First-principles data

PdCuAsSe in P4/nmm, No. 129 | r²SCAN | calculated band gap: 0.00 eV
CoNbO₃ in R3̄, No. 148 | HSE | calculated band gap: 1.65 eV
dolomite-type SrMgC₂O₆, (0001) biaxial strain, ε = -1% | PBEsol+D3(BJ) | calculated band gap: 4.97 eV
Sn2Si2CGe3 in Amm2, -4.5% uniaxial strain along [001], other dimensions held | SCAN | calculated band gap: 0.00 eV
LiGeAs in R3̄m, No. 166 | HSE | calculated band gap: 0.15 eV
La₂YMoO₆ in P1, No. 1 | GGA-PBEsol (remark: not the ground state) | calculated band gap: 0.23 eV
K₂YBiSe₂S₂ in P2/m, No. 10 | DD-PBE0 | calculated band gap: 2.94 eV
magnesium telluride (MgTe) in F4̄3m, No. 216, under uniaxial strain of +2% in the [110] direction, other dimensions fixed | DFT-LDA | calculated band gap: 2.05 eV [measured: unstrained MgTe (zincblende, F-43m): band gap = 3.4 eV (direct, low temperature)]
Li₂ZnSiSe₄ in I4̄, No. 82, with the lattice vectors of Li₂CdSiSe₄ | r²SCAN50 | calculated band gap: 6.16 eV
BeCdZn₂S₄ in R3m, No. 160 | DSH+SOC | calculated band gap: 3.38 eV
Li2La4Pd3Pt3 in I4/mmm | HSEsol | calculated band gap: 0.00 eV
α-silicon nitride, shear strain of +4.5% between the [0001] and [112̄0] directions | MN15-L | calculated band gap: 5.30 eV [measured: unstrained Si3N4 (P31c): optical gap = 5.6 eV (powder, diffuse reflectance edge)]